First-principles data

orthorhombic SnZn2SiN4(110) (space group #31), film thickness 8.4 Å by PBEsol → ionisation energy 4.83 eV
MnP-type WP (space group Pnma), Bi substituting for P, 1 in 16 by HSE06 → substitution energy 4.44 eV
wurtzite MgSe (space group P63mc), Zr substituting for Mg, 1 in 36 by r2SCAN → net μ_spin per cell 2 μ_B, maximum local spin moment 1.209 μ_B
tetragonal InZn4Pt3La2 (space group #115), neutral In-on-La antisite defect, 30-atom simulation cell by PBEsol → electronic DOS in a window of about ±0.4 eV centered on the Fermi energy 0.500 states/eV per atom
cubic Rh4Sc3YTe4 (space group #215) by HSE06 → mixing enthalpy with respect to F-43m ScRhTe and F-43m YRhTe 8.464 meV per atom
WZ InAs by HSE06 (remark: doubtful) → calculated maximum bandgap in the neighbourhood of the Fermi energy 0.396 eV, calculated electronic gap between occupied and empty levels 0.396 eV [experiment: InAs (wurtzite, P63mc): band gap 0.44 eV (nanostructure, 300 K, polarized photocurrent spectroscopy)]
cubic IrSc2 (space group #227), Sc-site Hf (6-fold site), sublattice concentration 1/16 by r2SCAN → a-axis length 12.29 Å, average distance from the impurity site to the 6 nearest atoms 2.698 Å, relative change in mean atomic volume 0.355 %
tetragonal Ga4Ti2Sc(101) (space group #139), film thickness 12.5 Å by LDA (remark: doubtful: it includes the strain energy of another functional's geometry) → E_surf 1.69 J/m^2
ScZnCrO4 (space group Imma), neutral Zn vacancy, 28-atom cell, from the pure elements by HSE06 (remark: doubtful: it includes the strain energy of another functional's geometry) → E_form 6.33 eV
tetragonal V2MgO4 (space group #141), Mg-site In, sublattice concentration 1/4 by BEEF-vdW (remark: not the ground state) → electronic DOS in a window of about ±0.4 eV centered on the Fermi energy 0.556 states/eV per atom, spin polarization ratio near the Fermi energy 93.01 %, net μ_spin per cell 17 μ_B, maximum local spin moment 1.980 μ_B
hexagonal AlLaGe (space group #194), La-site Zr (site 1 of 2), sublattice concentration 1/12 by r2SCAN → substitution energy 1.73 eV
monoclinic Mg4CaSrO6 (space group #5) by SevenNet-l3i5+D3(BJ) (machine-learned potential) → average volume per atom 11.5 A^3/atom